Simulation summary

Task: estimate the PET-MAD-S 1.6 (machine-learned potential) result for monoclinic ordered Sn0.0625Ge0.1875Si0.75 (#8) (remark: without LO-TO splitting).
Answer: highest-frequency Γ mode without LO–TO splitting 494 cm⁻¹

Task: estimate the r2SCAN result for Cd3SSeTe (P3m1) (+3% biaxial strain in the (0001) plane) (remark: without LO-TO splitting).
Answer: highest-frequency Γ mode without LO–TO splitting 262 cm⁻¹

Q: What does PBEsol give for hexagonal lead beryllium oxide PbBe3O4 (#190) (remark: doubtful; without LO-TO splitting)?
A: The highest-frequency Γ mode without LO–TO splitting is 930 cm⁻¹.

Task: estimate the SCAN result for zinc-blende InSb (F-43m) (remark: without LO-TO splitting).
Answer: highest-frequency Γ mode without LO–TO splitting 174 cm⁻¹
Experimentally, InSb (F-43m) has a highest zone-centre phonon of 179.6 cm⁻¹ (zincblende, 300 K, polarized micro-Raman).

Task: estimate the PET-OMat-S (machine-learned potential) result for hcp Re (P63/mmc) (+3% biaxial strain in the (11-20) plane, other dimensions held) (remark: without LO-TO splitting).
Answer: highest-frequency Γ mode without LO–TO splitting 112 cm⁻¹

Q: What does PBE+D3(BJ) give for rhombohedral Sc2SeTe2 (#160) (remark: without LO-TO splitting)?
A: The highest-frequency Γ mode without LO–TO splitting is 263 cm⁻¹.

Task: estimate the CHGNet 0.3.0 (machine-learned potential) result for orthorhombic ordered Sn0.5Ge0.5O2 (#65) (biaxial ε∥ = +3%, (010) plane) (remark: without LO-TO splitting).
Answer: highest-frequency Γ mode without LO–TO splitting 693 cm⁻¹

Q: What does Tersoff (force field) give for rhombohedral ordered Ge0.25Si0.75 (#160) (biaxial ε∥ = -1.5%, (0001) plane) (remark: without LO-TO splitting)?
A: The highest-frequency Γ mode without LO–TO splitting is 536 cm⁻¹.
In experiments on Ge0.25Si0.75 (diamond-type random alloy, Fd-3m), the highest zone-centre phonon is 502 cm⁻¹ (film, 300 K, Raman scattering).

Q: What does PBEsol give for trigonal TaSiC2 (#156) (remark: without LO-TO splitting)?
A: The highest-frequency Γ mode without LO–TO splitting is 729 cm⁻¹.

Task: estimate the r²SCAN+rVV10 result for graphite (C) (#194) (biaxially strained by +1% in the (0001) plane, cell otherwise fixed) (remark: without LO-TO splitting).
Answer: highest-frequency Γ mode without LO–TO splitting 1544 cm⁻¹
As measured, unstrained C (hexagonal graphite, P63/mmc) has a highest zone-centre phonon of 1588 cm⁻¹ (infrared spectroscopy).

Q: What does MACE-MPA-0 (machine-learned potential) give for cubic strontium titanium lead oxide Sr2TiPbO6 (#225) (remark: without LO-TO splitting)?
A: The highest-frequency Γ mode without LO–TO splitting is 751 cm⁻¹.

Q: What does PBE give for trigonal ordered ZnS0.5Se0.5 (#156) (remark: without LO-TO splitting)?
A: The highest-frequency Γ mode without LO–TO splitting is 285 cm⁻¹.

Q: What does PET-OMat-S (machine-learned potential) give for tetragonal potassium zirconium molybdenum oxide K2ZrMoO6 (#123) (remark: without LO-TO splitting)?
A: The highest-frequency Γ mode without LO–TO splitting is 728 cm⁻¹.

Task: estimate the PBEsol result for rhombohedral PbSnSSe (#160) (remark: without LO-TO splitting).
Answer: highest-frequency Γ mode without LO–TO splitting 185 cm⁻¹

Task: estimate the PET-OMat-S (machine-learned potential) result for Li2Mn3TaO8 (C2/m) (remark: without LO-TO splitting).
Answer: highest-frequency Γ mode without LO–TO splitting 712 cm⁻¹

Q: What does MACE-MPA-0 (machine-learned potential) give for tetragonal gallium aluminum antimonide GaAl2Sb3 (#119) (remark: without LO-TO splitting)?
A: The highest-frequency Γ mode without LO–TO splitting is 292 cm⁻¹.

Q: What does PBEsol give for trigonal ordered Cd0.5Hg0.5S (#156) (biaxially strained by +2.4% in the (10-10) plane, cell otherwise fixed) (remark: without LO-TO splitting)?
A: The highest-frequency Γ mode without LO–TO splitting is 269 cm⁻¹.

Task: estimate the PET-OMat-S (machine-learned potential) result for orthorhombic aluminum antimonide AlSb (#63) (+1.5% strain applied along the [010] axis) (remark: without LO-TO splitting).
Answer: highest-frequency Γ mode without LO–TO splitting 236 cm⁻¹
Experiment gives unstrained AlSb (F-43m) a highest zone-centre phonon of 319 cm⁻¹ (infrared reststrahlen reflectivity).

Task: estimate the PBE result for cubic ordered Hf0.5Ti0.5O2 (#216) (remark: without LO-TO splitting).
Answer: highest-frequency Γ mode without LO–TO splitting 971 cm⁻¹

Task: estimate the LDA result for rhombohedral GeS (#160) (biaxial ε∥ = -2%, (0001) plane) (remark: without LO-TO splitting).
Answer: highest-frequency Γ mode without LO–TO splitting 161 cm⁻¹

Q: What does PBE+D3 give for trigonal magnesium cadmium zinc oxide MgCdZnO3 (#156) (+3% strain applied along the [0001] axis) (remark: without LO-TO splitting)?
A: The highest-frequency Γ mode without LO–TO splitting is 578 cm⁻¹.

Q: What does PBEsol give for ThO2 (P42/mnm) (remark: without LO-TO splitting)?
A: The highest-frequency Γ mode without LO–TO splitting is 659 cm⁻¹.
As measured, ThO2 (Fm-3m) has a highest zone-centre phonon of 466 cm⁻¹ (by Raman spectroscopy, on a single crystal).

Task: estimate the r2SCAN result for orthorhombic rubidium tin oxide Rb2SnO2 (#19) (remark: without LO-TO splitting).
Answer: highest-frequency Γ mode without LO–TO splitting 620 cm⁻¹

Q: What does PBE give for anatase TiO2 (-0.5% strain applied along the [110] axis) (remark: without LO-TO splitting)?
A: The highest-frequency Γ mode without LO–TO splitting is 607 cm⁻¹.
In the lab, unstrained TiO2 (anatase, I41/amd) shows a highest zone-centre phonon of 639 cm⁻¹ (powder, Raman).